Simulation summary

According to PBE, Ru2Co3Cu5 [#187] ((10-10)-plane biaxial strain: +1%) has a volume of 12.3 Å³ per atom. At the r2SCAN level, ordered In0.5Al0.5Sb [#38] ([100]–[010] shear strain: +1.5%) (remark: doubtful) shows an energy relative to the unstrained cell of 0.648 meV/atom. According to MACE-MPA-0+D3(BJ) (machine-learned potential), Sb2O2BrI [#99] has a lowest optical phonon at the zone centre (negative if imaginary) of -42.78 cm⁻¹. According to PBEsol, SnSi2GeO8 [#5] has a hole mass (harmonic mean over directions) of 3.252 m_e. At the PBEsol level, Ba2N (dibarium nitride) [#166] shows a volume of 33.6 Å³ per atom. When it is measured, the volume is 35.03 Å³/atom (293 K, diffraction). According to PBEsol, GdYbAl2O6 [#164] (at 10 gigapascals) has a change in volume of -4.713 %. According to PBEsol, Ge2N2O [Cc] (+0.5% uniaxial strain along [010]) has a longest distance from Ge to its first shell of neighbours of 1.860 Å. At the PBE level, D0a TaNi3 shows a volume of 12.4 Å³ per atom. In the lab, it shows a volume of 12.34 Å³/atom (diffraction). At the PBE level, Sc2InGaN4 [#47] shows an energy relative to the Pmm2 order of 9.147 meV/atom. According to PBE, TiSn3Se8 [#65] (at 1 gigapascals) (remark: doubtful: the cells may differ in a second way, such as a distortion that only some of them made, so their differences needn't come from the stated change) has a volume of 26.1 Å³ per atom. At the rev-vdW-DF2 level, a 2D sheet of BiSBr (bismuth sulfobromide) shows an electron affinity of 5.41 eV. At the PBEsol level, WCr2B3 [Amm2] (+2% biaxial strain in the (001) plane) shows a lattice constant a of 9.050 Å, a lattice constant b of 3.068 Å, a lattice constant c of 7.927 Å, a density of 9.665 g/cm³, a mean distance to the nearest neighbour of 2.013 Å and a shortest distance from B to its first shell of neighbours of 1.767 Å. At the PBEsol level, InVCGe [R3m] shows a formation energy of 0.69 eV per atom. According to PBEsol+D3(BJ), WMoSe2Te2 [#187] ((0001)-plane biaxial strain: -2.25%) (remark: doubtful) has a mean electronic relative permittivity of 17.43. According to PBE, Cs2Al2SO3 [R-3m] (+1.5% biaxial strain in the (0001) plane) has a mean in-plane stress, positive in tension of 2.805 GPa. According to PBE, YIn2GaO6 [#146] (keeping the BiIn2GaO6 lattice) has a mean distance to the nearest neighbour of 2.107 Å and a mean distance from the Y site to its 6 nearest neighbours of 2.312 Å. At the HSE06 level, ordered Zn0.5Cd0.5Se [#156] shows a theoretical smallest direct gap of 1.666 eV. As measured, Zn0.5Cd0.5Se (alloy, F-43m) has a band gap of 2.1 eV (experimental value quoted from Adachi's 2009 compilation). According to MACE-MPA-0 (machine-learned potential), In2GaPAs2 [#44] ((100)-plane biaxial strain: +1%) (remark: without LO-TO splitting) has a highest zone-center phonon of 303 cm⁻¹. At the PBEsol level, SiZrCN [P4/mmm] shows a density of 5.482 g/cm³, a mean distance to the nearest neighbour of 2.161 Å, a lattice constant a of 3.055 Å, a lattice constant c of 4.715 Å and a mean distance from the Si site to its 6 nearest neighbours of 2.226 Å. According to r2SCAN+D4, fluorite CdF2 [Fm-3m] has a volume of 12.9 Å³ per atom. In experiments on it, the volume is 13.03 Å³/atom (diffraction). At the PET-MAD-S 1.6+D3(BJ) (machine-learned potential) level, ScInAlN3 [#8] shows a formation energy of -1.15 eV per atom. According to Tersoff (force field), SiGe [P-3m1] (+1.2% biaxial strain in the (0001) plane) has a volume of 21.7 Å³ per atom. At the r2SCAN level, MnFe4Ni11 [#8] ((010)-plane biaxial strain: +2.4%) shows a magnetic moment of 1.46 μB per atom. At the PBE level, InGaAlP3 [P3m1] shows a bulk modulus of 72 GPa.